Computed values

With DFT (PBEsol), we obtain for SnGe (space group F4̄3m) (biaxial ε_∥ = -1.5%, (001) plane) a volume of 28 Å^3/atom.
Calculations on HfScN₂ (space group P4/nmm) with PET-MAD-S 1.6 (machine-learned potential) yield a volume of 11 Å^3/atom.
With MACE-MPA-0 (machine-learned potential), we obtain for CrCo₂NiB₄ (space group Pm) a volume of 8 Å^3/atom.
Calculations on Rb₂Cu₂Ti₂PN₃ (space group Fmm2) with DFT (PBEsol) yield a volume of 18 Å^3/atom.
With vdW-DF2, we obtain for WMoO₂S₂ (space group P6̄m2) (at 2 GPa) a volume of 15 Å^3/atom.
Calculations on BaMn₄Sb₁₂ (space group Im3̄) with DFT (PBE) yield a volume of 24 Å^3/atom.
Calculations on RbNaPb₂Cl₆ (space group P4/mmm) (at 6 GPa) with MACE-MPA-0 (machine-learned potential) yield a volume of 30 Å^3/atom.
Measurements on InP (F-43m) at ambient pressure find a volume of 25.03 Å³/atom (diffraction). With MACE-MPA-0 (machine-learned potential), we obtain for InP (space group P63mc) (at 10 GPa) a volume of 24 Å^3/atom.
Measurements on unstrained BaTiO3 (P4mm) find a volume of 12.85 Å³/atom (diffraction). Calculations on tetragonal barium titanium oxide (space group P4mm) (biaxial ε_∥ = -0.5%, (100) plane) with rigid-ion Morse (force field) (remark: doubtful) yield a volume of 13 Å^3/atom.
Calculations on YAl₅N₆ (space group P3̄m1) (at 8 GPa) with PET-MAD-S 1.6 (machine-learned potential) yield a volume of 9 Å^3/atom.
In experiments on HfO2 (P21/c), the volume is 11.53 Å³/atom (diffraction). Calculations on rutile hafnium dioxide with r2SCAN meta-GGA yield a volume of 12 Å^3/atom.
In the lab, Sb (R-3m) shows a volume of 30.21 Å³/atom (299 K, diffraction). Calculations on Sb (space group Im-3m) with CHGNet 0.3.0 (machine-learned potential) yield a volume of 27 Å^3/atom.
Calculations on LiFeNb₂O₆ (space group Pmm2) (at 8 GPa) with DFT (PBEsol) yield a volume of 11 Å^3/atom.
Experimentally, unstrained TiS (R-3m) has a volume of 14.86 Å³/atom (diffraction). Calculations on TiS (titanium(II) sulfide) (space group P6̄m2) (under uniaxial strain of -1% in the [0001] direction) with GFN1-xTB (tight binding) yield a volume of 16 Å^3/atom.
As measured, unstrained LiCl (Fm-3m) has a volume of 17.00 Å³/atom (diffraction). With r2SCAN+D3(BJ), we obtain for rock-salt lithium chloride (biaxial ε_∥ = -2%, (001) plane) a volume of 15 Å^3/atom.
Calculations on SnSi2 (space group Cm) (+3.6% uniaxial strain along [100]) with GFN1-xTB (tight binding) yield a volume of 25 Å^3/atom.
With GFN1-xTB (tight binding), we obtain for Ga₃AlN₄ (space group P3m1) (at 10 GPa) a volume of 12 Å^3/atom.
With rev-vdW-DF2, we obtain for Pb₄P₂S₅Te₂ (space group R3̄m) a volume of 25 Å^3/atom.
With MACE-MPA-0 (machine-learned potential), we obtain for Mg₂LaTaO₆ (space group R3̄) (biaxial ε_∥ = -2%, (0001) plane) a volume of 13 Å^3/atom.
Calculations on Pb₂NbZrO₆ (space group P4/mmm) (biaxial ε_∥ = -1%, (001) plane) with CHGNet 0.3.0 (machine-learned potential) yield a volume of 14 Å^3/atom.
Experiment gives unstrained SrSb2O6 (P-31m) a volume of 14.35 Å³/atom (294 K, diffraction). With DFT (PBE), we obtain for rosiaite-type strontium metaantimonate (biaxial ε_∥ = -3.6%, (0001) plane) a volume of 14 Å^3/atom.
Calculations on TiTaC2 (space group P2/m) (-1.5% uniaxial strain along [001]) with PET-OMAD-S (machine-learned potential) yield a volume of 10 Å^3/atom.
Calculations on ZrWMo₂N₄ (space group P3̄m1) (biaxial ε_∥ = +2.4%, (0001) plane) with PET-OMat-S (machine-learned potential) yield a volume of 11 Å^3/atom.
With DFT (PBEsol), we obtain for Mo₂RuCu (space group P4mm) a volume of 14 Å^3/atom.
As measured, MnB (Pnma) has a volume of 8.59 Å³/atom (300 K, diffraction). With DFT (PBEsol), we obtain for FeB-type manganese monoboride a volume of 8 Å^3/atom.
With MACE-MPA-0 (machine-learned potential), we obtain for Ni₄SiGe₃ (space group Pm) (biaxial ε_∥ = +3%, (001) plane) a volume of 14 Å^3/atom.
Calculations on Ca2ZnAs2 (space group I4/mmm) with DFT (PBEsol) yield a volume of 27 Å^3/atom.
With DFT (PBEsol), we obtain for Mg₂Zn₃Cd₃O₈ (space group Pm) a volume of 13 Å^3/atom.
In the lab, Nb2O5 (C2/c) shows a volume of 11.91 Å³/atom (diffraction). With DFT (PBEsol), we obtain for Nb₂O₅ (niobia) (space group Pmmn) a volume of 14 Å^3/atom.
Calculations on Si₅C₄Ge (space group R3m) with DFT (PBEsol) (remark: doubtful: the cell's symmetry or starting geometry may have kept it from a lower structure) yield a volume of 12 Å^3/atom.
Calculations on Ni₃CuAl₄ (space group P4/mmm) (under uniaxial strain of +1.5% in the [001] direction) with EAM (force field) yield a volume of 13 Å^3/atom.
Calculations on Pt2GeSi (space group Pmc21) (+1% biaxial strain in the (001) plane) with DFT (PBE) yield a volume of 16 Å^3/atom.